Crystal	Symmetry	Case	Functional	Remark	Result	experiment
RbTlBr3	R-3	Ba-for-Rb substitution (Ba_Rb), on 1 of 6 sublattice sites	MS-PBEl	doubtful: the moment doesn't fit the electron count, so bands are partly filled on this k-mesh	net spin magnetization integrated over the cell 0.556 Bohr magnetons; maximum site-projected spin moment 0.136 Bohr magnetons	-
LaYPd5Ga2	P4/mmm	neutral La antisite on the Y site (La_Y), vs. pure elements, 36 atoms/cell	HSE06	doubtful: it includes the strain energy of another functional's geometry	E_form 0.0 eV	-
Sc5GeTe4	I4/m	(100) slab, 9.1 Å slab	HSE03	-	calculated bandgap 0.0 eV	-
YBiSb4O8BrCl	I4mm	-	r2SCAN	-	K_0 79 GPa	-
Cd3ZnTe3Se	Cm	-	PET-OMat-S (machine-learned potential)	-	polycrystalline transverse sound velocity 1.697 km s⁻¹; Debye temperature derived from elastic moduli 176.7 K	-
Nb3WMo2	Cm	(010) slab, 6.4 Å slab	HSE06	-	electron work function 4.1 eV	-
ordered Cd0.25Zn0.75O	Pm	Ag-for-Cd substitution (Ag_Cd) (site 2 of 2), on 1 of 4 sublattice sites	r²SCAN+D3(BJ)-ATM	-	calculated largest energy gap near the Fermi level 0.372 eV; calculated HOMO-LUMO gap 0.000 eV	Cd0.25Zn0.75O (alloy, P63mc): band gap = 2.46 eV (film, near-band-edge luminescence)
Co4B6O13	I-43m	neutral B-site vacancy (V_B), vs. pure elements, 46 atoms/cell	HSE06	not the ground state; doubtful: it includes the strain energy of another functional's geometry	E_form 11.1 eV	-
Ru3Ir	P-6m2	-	r²SCAN+SOC	-	DOS within ~0.2 eV of E_F 0.744 states/eV per atom; Fermi velocity averaged over the Fermi surface 6.108 10⁵ m/s	-
Mn2IrN	P-6m2	(11-20) surface, 9.2 Å film	r2SCAN	-	maximum site-projected spin moment 3.411 Bohr magnetons	-
Cs2SrZn2S4	C2/m	(010) slab, 8.1 Å slab	HISS	doubtful: it includes the strain energy of another functional's geometry	surface formation energy 0.5 J m-2	-
TiCo2Cu	P4/mmm	-	r2SCAN	doubtful	lattice parameter a 3.708 Å; lattice parameter c 3.387 Å	-
BaGaBO3F2	P63/m	Zn substituting for Ga, 1 in 6	r2SCAN	-	net spin magnetization integrated over the cell 1 Bohr magnetons; maximum site-projected spin moment 0.119 Bohr magnetons	-
Mg3Pd12Ag	P4/mmm	neutral H interstitial, 32-atom cell	HSE06	-	DOS within ~0.4 eV of E_F 0.617 states/eV per atom	-
ordered Rb0.5Na2.5As	Immm	(010) slab, 13.4 Å slab	PBEsol	doubtful: the gap is so narrow that the bands may be crossed or inverted	calculated bandgap 0.1 eV	-
Ag7Cu3	P4mm	(110) slab, 4.0 Å slab	LDA	-	DOS within ~0.2 eV of E_F 0.317 states/eV per atom	-
PtSnS	Pca21	(100) slab, 6.1 Å slab	PBEsol	-	CBM depth below vacuum 4.7 eV	-
FeSO4	Pnma	neutral H interstitial (H_i), calculated in a cell of 48 atoms	r²SCAN+rVV10	-	net spin magnetization integrated over the cell 31 Bohr magnetons; maximum site-projected spin moment 3.497 Bohr magnetons	-
Mg2PdAl	P63/mmc	(0001) slab, 8.6 Å slab	PBEsol	-	DOS within ~0.2 eV of E_F 0.302 states/eV per atom	-
Fe7InN2	Fm-3m	Zn-for-In substitution (Zn_In), on 1 of 4 sublattice sites	r2SCAN	-	DOS within ~0.4 eV of E_F 0.654 states/eV per atom; spin polarization P close to the Fermi level -74.74 %; maximum site-projected spin moment 3.171 Bohr magnetons	-
SnTiNb2S8	Cm	sheet, 2 layers	r²SCAN+D3(BJ)	-	average nearest-neighbor distance 2.459 Å; thickness d from the bottommost to the topmost atom 8.887 Å; average layer spacing d_avg 5.813 Å	-
Li4TeO5	P-1	Pb-for-Li substitution (Pb_Li) (site 2 of 5), on 1 of 16 sublattice sites	MVS	-	calculated largest energy gap near the Fermi level 2.293 eV; calculated HOMO-LUMO gap 0.000 eV	-
Ti3MoAl2	P-3m1	neutral Al-site vacancy (V_Al), calculated in a cell of 54 atoms	PBEsol	-	DOS within ~0.4 eV of E_F 0.648 states/eV per atom	-
Hf2CN4	P-3m1	-	PBEsol	without LO-TO splitting	highest-frequency Γ mode without LO–TO splitting 2086 cm^-1	-
FeIrO4	I41md	Co-for-Fe substitution (Co_Fe), on 1 of 4 sublattice sites	HSE06	doubtful: the cell isn't fully relaxed	DOS within ~0.4 eV of E_F 0.054 states/eV per atom; spin polarization P close to the Fermi level 29.23 %; net spin magnetization integrated over the cell 1.002 Bohr magnetons; maximum site-projected spin moment 1.819 Bohr magnetons	-
Fe2Ir4GaAl	P4/mmm	Ag substituting for Ir, 1 in 16	vdW-DF-cx	-	DOS within ~0.4 eV of E_F 0.759 states/eV per atom; spin polarization P close to the Fermi level -63.34 %; net spin magnetization integrated over the cell 32.51 Bohr magnetons; maximum site-projected spin moment 3.049 Bohr magnetons	-
ScNi2Zn	P4/mmm	neutral Sc-site vacancy (V_Sc), vs. pure elements, 32 atoms/cell	HSE06	doubtful: it includes the strain energy of another functional's geometry	E_form 3.4 eV	-
ZrVMn4	F-43m	neutral vanadium antisite on the Zr site, calculated in a cell of 24 atoms	PBEsol	-	DOS within ~0.4 eV of E_F 1.557 states/eV per atom; net spin magnetization integrated over the cell 0.000 Bohr magnetons; maximum site-projected spin moment 0.000 Bohr magnetons	-
Zr4FeCo	I422	Hf-for-Zr substitution (Hf_Zr), on 1 of 16 sublattice sites	r²SCAN+SOC	-	DOS within ~0.4 eV of E_F 0.929 states/eV per atom	-
Au3In5Sn	-	(010)-oriented film, ~14 Å thick ({110} of the parent cubic lattice), outermost In replaced by Sb	LDA	-	electron work function 4.5 eV	-
Al8C3N4	R-3m	Cu-for-Al substitution (Cu_Al) (next to 1 C and 3 N), on 1 of 24 sublattice sites	PBEsol	-	ΔE_sub 4.8 eV	-
Sr2VN3	C2/c	-	LDA	-	calculated smallest direct gap 1.527 eV	-